In the lab, unstrained ZnGeN2 (orthorhombic, Pna21) shows a band gap of 3.3 eV. hybrid DFT (HSE06) predicts that rhombohedral zinc germanium dinitride (ZnGeN2) (space group R-3m) (on the lattice of ZnSiN2) has a calculated energy gap of 2.9 eV. AM05 gives hexagonal B2 Ir3 Sc1 (space group P6/mmm) a calculated energy gap of 0.0 eV. In the lab, Li3Sb (Fm-3m) shows a band gap of 1.25 eV (β). hybrid DFT (HSE06) gives beta-trilithium antimonide a calculated energy gap of 1.2 eV. In the lab, Mo1 S1 Se1 (P3m1) shows an optical gap of 1.78 eV (film, 1 layer, 0 K, photoluminescence of the neutral exciton). DD-PBE0 gives monoclinic Mo1 S1 Se1 (space group Cm) a calculated energy gap of 1.2 eV. hybrid DFT (HSE06) predicts that RbLaSnBr6 (space group P312) (+2% biaxial strain in the (11-20) plane, other dimensions held) has a calculated energy gap of 4.3 eV. ωB97X gives trigonal Ga2 In1 N3 (space group P3m1) (-1.2% biaxial strain in the (0001) plane) a calculated energy gap of 6.3 eV. r2SCAN+SOC predicts that pyrochlore Lu2V2O7 has a calculated energy gap of 0.0 eV. RS-DDH+SOC predicts that monoclinic Ga1 I6 In1 (space group C2) (on the lattice of InGaAt6) has a calculated energy gap of 2.5 eV. HSEsol+SOC predicts that tetragonal Rh1 Ru3 Sn8 (space group P422) (+2% biaxial strain in the (100) plane) has a calculated energy gap of 0.0 eV. HSE06+D3(BJ) predicts that monoclinic Se2 Te1 (space group C2/m) (-1% uniaxial strain along [001]) (remark: doubtful: it relaxed to a cell whose proportions differ from the given one's by over 8%) has a calculated energy gap of 0.6 eV. In the lab, Bi2S3 (orthorhombic, Pnma) shows a band gap of 1.3 eV. DD-PBE0 gives Bi2S3 (space group R-3c) a calculated energy gap of 1.6 eV. HISS predicts that monoclinic Al1 Ga1 In1 Sb3 (space group Cc) has a calculated energy gap of 1.5 eV. hybrid DFT (HSE06) gives orthorhombic Be1 Hg1 Se3 Zn1 (space group Imm2) a calculated energy gap of 1.7 eV. DD-r2SCANH predicts that tetragonal Ge1 O4 Sn1 (space group I-4m2) has a calculated energy gap of 4.5 eV. HISS predicts that Mo2AlSb3 (space group P-4m2) has a calculated energy gap of 0.0 eV. hybrid DFT (HSE06) gives rhombohedral Ga1 In1 La2 O6 (space group R-3) a calculated energy gap of 5.0 eV. DFT (r2SCAN) predicts that ilmenite nickel titanium trioxide (space group R-3) (remark: not the ground state) has a calculated energy gap of 2.2 eV. In the lab, BaSe (Fm-3m) shows a band gap of 3.58 eV. GW (G0W0@HSE06) gives hexagonal barium monoselenide (BaSe) (space group P63/mmc) a calculated energy gap of 3.2 eV. Experimentally, La1 Mg1 (Pm-3m) has a band gap of 0 eV (a metal, no gap). hybrid DFT (HSE06) gives orthorhombic La1 Mg1 (space group Cmcm) (remark: doubtful: it relaxed to a cell whose proportions differ from the given one's by over 8%) a calculated energy gap of 0.0 eV. r2SCAN+rVV10 predicts that tetragonal Mn1 V2 (space group I4/mmm) (-1.5% biaxial strain in the (110) plane) has a calculated energy gap of 0.0 eV. HSEsol gives hexagonal Ag2 Ba1 (space group P6/mmm) a calculated energy gap of 0.0 eV. hybrid DFT (HSE06) gives monoclinic Al4 As1 B2 N4 P1 (space group Cm) a calculated energy gap of 1.4 eV. hybrid DFT (HSE06) predicts that TiSe (space group P63/mmc) (-0.5% uniaxial strain along [0001]) has a calculated energy gap of 0.0 eV. In the lab, BaZrO3 (Pm-3m) shows a band gap of 5.3 eV (cubic perovskite). DFT (PBEsol) predicts that cubic barium zirconium oxide (space group Pm-3m) has a calculated energy gap of 3.2 eV.